delafossite AgInO2, (0001) in-plane biaxial strain of +1%, no out-of-plane cell relaxation by PBEsol -> calculated smallest valence-to-conduction band gap at the same k-point 0.981 eV; vs experiment: unstrained AgInO2 (3-layer polytype, R-3m): smallest direct gap = 3.0 eV (powder, diffuse reflectance)
monoclinic LiYO2, +2.4% isotropic strain within the (001) plane by HSE06@PBE -> calculated energy gap 5.59 eV